{"compound": "IrNiAg3Pt2", "space_group": "Cm, no. 8", "system": "in the IrNiCu2Ag3 lattice", "method": "DFT-r2SCAN", "mean NN distance [Å]": 2.598, "mean first-shell distance at the Pt site [Å]": 2.695}
{"compound": "Mg3Zn3S4Se2", "space_group": "P3m1, no. 156", "system": "+1% [1-100] uniaxial strain", "method": "DFT-HSE06", "calculated direct band gap [eV]": 3.036, "hole effective mass mh* harmonically averaged over directions [m0]": 0.530, "E_strain [meV/atom]": 0.431, "σ_uniaxial (tensile > 0) [GPa]": 0.679}
{"compound": "W2Rh2CoAl5", "space_group": "P1", "system": "Cm order", "method": "DFT-r2SCAN", "ρ_calc [g/cm3]": 9.209, "mean NN distance [Å]": 2.513}
{"compound": "K2TiWN4", "space_group": "I-4, no. 82", "method": "RPA@r2SCAN", "formation energy per atom [eV/atom]": -0.77}
{"compound": "Hf4O", "space_group": "Pm-3m, no. 221", "method": "DFT-PBEsol", "near-Fermi-level density of states (DOS, window half-width ≈ 0.2 eV) [states/eV per atom]": 0.700, "isotropic shear modulus μ (Hill approximation) [GPa]": 86.74, "VRH Young's modulus [GPa]": 218.8, "elastic stiffness constant C11 [GPa]": 243.1, "elastic stiffness constant C12 [GPa]": 107.3, "elastic stiffness constant C44 [GPa]": 102.2}
{"compound": "OsAl2B2", "space_group": "P4/mbm, no. 127", "method": "DFT-PBEsol", "bulk modulus B [GPa]": 237}
{"compound": "Mn2Ni3", "space_group": "R-3m, no. 166", "method": "MEAM (force field)", "isotropic shear modulus μ (Hill approximation) [GPa]": 61.59, "VRH Young's modulus [GPa]": 163.9, "elastic stiffness constant C11 [GPa]": 273.9, "elastic stiffness constant C12 [GPa]": 120.4, "elastic stiffness constant C13 [GPa]": 100.1, "elastic stiffness constant C33 [GPa]": 265.0}
{"compound": "Ni7Pt", "space_group": "P4/mmm, no. 123", "method": "PBEsol+DMFT", "maximum PM-phase persistent d-shell moment [μ_B]": 0.335, "largest unscreened (instantaneous) d-shell local moment [μ_B]": 1.049, "mass enhancement m*/m": 2.135}
{"compound": "Ba3SiS4O", "space_group": "R3m", "system": "at 1 GPa", "method": "PBEsol+D3", "mean atomic volume [Å3/atom]": 26.3}
{"compound": "C4H6O2S2", "space_group": "P-1, no. 2", "method": "r2SCAN+D3(BJ)", "b-axis length [Å]": 5.670, "c [Å]": 10.52, "ρ_calc [g/cm3]": 1.704, "mean NN distance [Å]": 1.204, "experiment": "a = 5.291, b = 5.784, c = 10.625 Å (single crystal, 153 K, single-crystal X-ray diffraction, on the paper's own axes)"}
{"compound": "Hf3Ta2NbN6", "space_group": "P3m1, no. 156", "method": "SevenNet-l3i5 (machine-learned potential)", "bulk modulus B [GPa]": 288}
{"compound": "Ti3Mo5", "space_group": "P4/mmm, no. 123", "system": "(110)-plane biaxial strain: +1.2%", "method": "DFT-r2SCAN", "mean atomic volume [Å3/atom]": 15.8}
{"compound": "ordered Pt2Ge0.5Si0.5", "space_group": "P4/mmm, no. 123", "method": "DFT-HSE06", "remark": "doubtful: it includes the strain energy of another functional's geometry", "formation energy per atom [eV/atom]": -0.71}
{"compound": "C3H3BrO2", "space_group": "Cmc21", "system": "at 2 GPa", "method": "r2SCAN+rVV10", "E_onset (α = 10 μm⁻¹) [eV]": 3.170, "R(589 nm) [%]": 12.02, "RI at 589 nm": 2.062, "k (589 nm)": 0.000, "RI at 193 nm": 1.794, "k (193 nm)": 0.875}
{"compound": "Ni5Si", "space_group": "Cmmm", "system": "spins alternating (100) planes", "method": "DFT-PBEsol", "mean atomic volume [Å3/atom]": 10.3}
{"compound": "Ba3La4O9", "space_group": "R3", "method": "DFT-PBEsol", "formation energy per atom [eV/atom]": -3.15}